Simulation summary

At the DFT-PBEsol level, Ba₃CaFeRuO₉ (P3m1, trigonal) (remark: doubtful) shows a volume per atom of 13.2 Å3/atom.
According to BEEF-vdW, MgHg₂ZnS₄ (I4̄2m, tetragonal) has a volume per atom of 24.6 Å3/atom.
At the HSE12s level, LaNiGe₂ (R3̄m, rhombohedral) shows a volume per atom of 19.4 Å3/atom.
At the DFT-r2SCAN level, B31 nickel monosilicide (+1% biaxial strain in the (100) plane) shows a volume per atom of 12.0 Å3/atom. As measured, unstrained NiSi (Pnma) has a volume of 12.10 Å³/atom (diffraction).